First-principles data

Compound  Symmetry  Case  Theory  Remark  Result  observed
Ru₃RhSn₈  P422, tetragonal  -  mTASK  -  density of states within about 0.4 eV of the Fermi level 0.480 states/eV per atom  -
Ba₂SrH₃O₃Br₃  R3, rhombohedral  uniaxial strain ∥ [11-20]: +1%  DFT-PBEsol  -  lowest optical phonon at the zone centre (negative if imaginary) 38.48 cm⁻¹; mean electronic relative permittivity 3.338; long-wavelength refractive index (mean over directions) 1.827  -
ordered InSiTe₀.₅S₂.₅  Cm, monoclinic  -  r2SCAN+D3(BJ)  -  hole mass (harmonic mean over directions) 0.860 m_e; highest zone-centre vibration of the computed cell 572.9 cm⁻¹; energy of mixing from InSiTe3 and InSiS3 in the P-31m structure 15.93 meV/atom  -
ordered Mg₀.₇₅Zn₀.₂₅O  P3m1, trigonal  -  DFT-r2SCAN  -  lattice constant a 3.239 Å; lattice constant c 10.41 Å; density 3.551 g/cm³; mean distance to the nearest neighbour 1.970 Å  -
Ca2Zn2Al  Immm  -  DFT-r2SCAN  -  density 3.460 g/cm³; mean distance to the nearest neighbour 2.841 Å; lattice constant a 4.416 Å; lattice constant b 5.473 Å; lattice constant c 9.449 Å; mean distance from the Ca site to its 15 nearest neighbours 3.418 Å  -
BaIrNiCu  R3m  +1.6% biaxial strain in the (0001) plane  PET-OMat-S (machine-learned potential)  -  volume 21.9 Å³ per atom  -
In2AlNAs2  P3m1  -  DFT-HSE06  -  lowest optical phonon at the zone centre (negative if imaginary) 51.98 cm⁻¹  -
CuGa2S4  I-4  -  MACE-MPA-0 (machine-learned potential)  -  formation energy -0.52 eV per atom  -
BiIn2SbTe6  Cm  +6.75% shear strain between [100] and [010]  DFT (LDA)  doubtful: the k-mesh, or the interpolation on it, may be too coarse  density of states within about 0.2 eV of the Fermi level 0.122 states/eV per atom  -
MgSrF₂  R-3m, rhombohedral  -  PET-MAD-S 1.6 (machine-learned potential)  -  bulk modulus 45 GPa  -
NbMo₅Pt₂  P-4m2, tetragonal  -  rSCAN  doubtful: it includes the strain energy of another functional's geometry  formation energy -0.15 eV per atom  -
InAlWO₆  P-31c, trigonal  -  BEEF-vdW  -  volume 11.4 Å³ per atom  -
GaAlNP  R3m, rhombohedral  -  TPSS  -  volume 15.8 Å³ per atom  -
CrNi2  Immm  on the lattice of MoNi2  HISS  -  computed band gap 0.00 eV  -
CaIn₂Bi  C2/m, monoclinic  -  DFT (LDA)  -  computed band gap 0.00 eV  -
Ga₂AlN₂P  P3m1, trigonal  +2% biaxial (11-20) strain at constant perpendicular cell length  DFT-HSE06  -  computed band gap 0.00 eV  -
β-GaSe  P63/mmc  -1% biaxial strain in the (10-10) plane  HSE06+D3  -  volume 24.7 Å³ per atom  unstrained GaSe (P63/mmc): volume 24.13 Å³/atom (diffraction)
La₆IrO₁₂  R-3, rhombohedral  -  r2SCAN+D3(BJ)-ATM  -  volume 15.9 Å³ per atom  -
Cu₂InMnSe₄  I-42m, tetragonal  -  DFT (LDA)  -  density of states within about 0.2 eV of the Fermi level 0.339 states/eV per atom; spin polarisation near the Fermi level 97.60 %; largest spin moment on one atom 3.805 μB  -
ZnTeO₄  P2/c, monoclinic  -  RS-DDH  -  computed smallest direct gap 3.767 eV  -
AuIn₂  P4/mmm, tetragonal  -  LAK  -  computed band gap 0.00 eV  AuIn2 (Fm-3m): band gap 0 eV (a metal, no gap)
eitelite Na₂MgC₂O₆  -  -  DFT-PBEsol  -  formation energy -1.96 eV per atom  -
Mg₂CdZn₃S₆  P3m1, trigonal  -  DFT (LDA)  -  computed band gap 0.48 eV  -
CsH2N  P1  -  PET-OMAD-S (machine-learned potential)  -  volume 19.2 Å³ per atom  -